At the vdW-DF3-opt1 level, CdPbSeTe (space group P3m1, #156) shows a volume per atom of 33.1 A^3/atom.
At the DFT-PBEsol level, InAlS2 (space group Cc) shows a volume per atom of 23.0 A^3/atom.
According to DFT-PBEsol, HfAu$_5$Al$_4$ (space group P4/mmm, #123) has a volume per atom of 16.5 A^3/atom.
According to GFN1-xTB (tight binding), Si5C2Ge3 (space group R3m) (at 4 GPa) has a volume per atom of 17.3 A^3/atom.
At the HSE12s+SOC level, NiAgAl$_2$ (space group R3m, #160) shows a volume per atom of 14.8 A^3/atom.
According to MACE-MPA-0 (machine-learned potential), Ba2SrPbPt2O6 (space group Cm) has a volume per atom of 17.2 A^3/atom.
At the DFT (LDA) level, ordered Y$_2$Si$_{0.5}$Ge$_{0.5}$S (space group I-4m2, #119) shows a volume per atom of 21.8 A^3/atom.
At the DFT-r2SCAN level, Ge3Si (space group P-4m2) (-1.5% uniaxial strain along [001]) shows a volume per atom of 21.9 A^3/atom.
At the DFT-r2SCAN level, Zr$_2$CuAs$_4$ (space group P-4m2, #115) ((001)-plane biaxial strain: -1.5%) shows a volume per atom of 18.3 A^3/atom.
As measured, Y2C (R-3m) has a volume of 22.71 Å³/atom (diffraction). According to DFT-HSE06, yttrium hypocarbide electride (space group R-3m, #166) has a volume per atom of 23.1 A^3/atom.
According to DFT-HSE06, Mg$_6$NiPtPd$_4$ (space group I4/mmm, #139) (+1.6% [001] uniaxial strain) has a volume per atom of 15.5 A^3/atom.
According to DFT-r2SCAN, AcCuSO$_6$ (space group P312, #149) has a volume per atom of 12.2 A^3/atom.
At the DFT-HSE06 level, LaPdMnGe$_2$ (space group I-4m2, #119) (under 10 GPa) (remark: doubtful) shows a volume per atom of 18.1 A^3/atom.
At the DFT-r2SCAN level, GaAl4PAs4 (space group Imm2) (at 6 GPa) shows a volume per atom of 20.9 A^3/atom.
In the lab, Ti2N (P42/mnm) shows a volume of 12.37 Å³/atom (diffraction). According to SevenNet-0 (machine-learned potential), anti-rutile dititanium nitride has a volume per atom of 12.4 A^3/atom.
According to DFT-PBEsol, ordered RbAuSe$_{0.5}$S$_{0.5}$ (space group Amm2, #38) has a volume per atom of 30.7 A^3/atom.
According to DFT-PBEsol, zinc-blende magnesium selenide has a volume per atom of 26.2 A^3/atom.
At the DFT-PBEsol level, HfSn2GeO8 (space group Immm) shows a volume per atom of 11.6 A^3/atom.
At the GFN1-xTB (tight binding) level, NbPtS$_3$Se (space group Pm, #6) (remark: doubtful: it relaxed to a cell whose proportions differ from the given one's by over 8%) shows a volume per atom of 17.1 A^3/atom.
At the r2SCAN+D4 level, Al$_3$P$_2$N (space group P-4m2, #115) shows a volume per atom of 16.3 A^3/atom.
In the lab, unstrained PoO2 (Fm-3m) shows a volume of 15.33 Å³/atom (diffraction). According to SOGGA, PoO2 (space group Fm-3m) (+1% biaxial strain in the (001) plane) has a volume per atom of 13.5 A^3/atom.
When RuAl (Pm-3m) is measured, the volume is 13.39 Å³/atom (diffraction). At the AM05 level, ruthenium monoaluminide (space group Pmmn, #59) shows a volume per atom of 13.7 A^3/atom.
At the DFT-PBEsol level, PdAg$_7$ (space group Fm-3m, #225) shows a volume per atom of 16.3 A^3/atom.
According to PET-OMat-S (machine-learned potential), InBSb$_2$ (space group P-4m2, #115) has a volume per atom of 26.4 A^3/atom.